Simulation summary

Within DFT (PBE), Bi2YAlO6 [P4/mmm] is found to have a density ρ of 7.666 g/cm3, an average distance from each atom to its closest neighbor of 2.121 Å, a cell parameter a of 4.148 Å, a c-axis lattice parameter of 7.929 Å and an avg. NN distance at the Y site (6 neighbors) of 2.115 Å. Within PET-OMAD-S (machine-learned potential), trigonal ordered Ga0.5Al0.5As0.5Sb0.5 [P3m1, no. 156] (under uniaxial strain of -0.8% in the [0001] direction) is found to have an energy relative to the unstrained structure of 0.536 meV atom⁻¹ and an applied uniaxial stress (σ > 0 for tension) of -0.843 GPa. Within HSE03, wurtzite MgO [P63mc] is found to have a theoretical Eg (direct) of 4.749 eV. When MgO (Fm-3m) is measured, the band gap is 7.8 eV. Within DFT (PBE), orthorhombic ZrW3Si4 [Pmm2, no. 25] is found to have an electronic density of states near the Fermi level (within about 0.2 eV) of 0.422 states/eV per atom. Within PBE+D3(BJ), trigonal TaSnS3Se [P3m1, no. 156] is found to have an E_form of -0.73 eV/atom. monoclinic HfO2 (under 7.5 GPa pressure) was studied in HSE06@PBE, where its theoretical Eg (direct) equals 6.285 eV. Experimentally, HfO2 (monoclinic, P21/c) at ambient pressure has a smallest direct gap of 5.61 eV (powder, 300 K, diffuse reflectance). rhombohedral ZrTi4Nb3N8 [R3m, no. 160] (under 10 GPa pressure) was studied in AM05, where its electronic density of states near the Fermi level (within about 0.4 eV) equals 0.376 states/eV per atom. Within DFT (PBEsol), HgMnSSe [Cm] (+4.5% biaxial strain in the (001) plane, other dimensions held) is found to have an average distance from each atom to its closest neighbor of 2.483 Å, a minimum first-shell distance around Mn of 2.383 Å and a maximum first-shell Mn–neighbour separation r_max of 2.593 Å. cubic Fe [Fm-3m, no. 225] was studied in DFT (PBE) (remark: doubtful), where its electronic density of states near the Fermi level (within about 0.2 eV) equals 1.606 states/eV per atom, its ⟨vF⟩ equals 3.768 10⁵ m/s, its GH equals 175.2 GPa, its E_VRH equals 435.8 GPa, its second-order elastic constant C11 equals 424.2 GPa and its second-order elastic constant C12 equals 213.3 GPa. Experimentally, Fe (Im-3m) has a Young's modulus of 197 GPa (refined iron). Experimentally, Fe (α, bcc, Im-3m) has a shear modulus of 84 GPa. Within GFN1-xTB (tight binding), Ni8GeSi7 [Pm] (remark: doubtful: it relaxed to a cell whose proportions differ from the given one's by over 8%; without LO-TO splitting) is found to have an ω_max(Γ) of 295 cm-1. A sheet of Sc2SeTe2 (+3% uniaxial strain in its plane, at right angles to a shortest lattice vector, other dimensions held) was studied in hybrid DFT (HSE06), where its electron affinity (EA) equals 4.31 eV. A 2D sheet of Ga3P2N was studied in DFT (r2SCAN), where its me* equals 0.14 m_e. HfSi7C8 [P3m1] was studied in DFT (PBEsol), where its density ρ equals 4.437 g/cm3, its average distance from each atom to its closest neighbor equals 1.910 Å, its cell parameter a equals 3.129 Å, its c-axis lattice parameter equals 20.79 Å and its avg. NN distance at the Hf site (4 neighbors) equals 2.103 Å. Within PET-MAD-S 1.6 (machine-learned potential), rhombohedral LuAuPF [R3m, no. 160] is found to have a cell volume per atom of 16.4 Å³/atom. Within PBE+D3(BJ), Ga8Te3Se3S2 [Pm] is found to have a me* of 0.14 m_e. rhombohedral Cd3SSe2 [R3, no. 146] was studied in HSE06@PBE, where its theoretical bandgap energy equals 1.51 eV.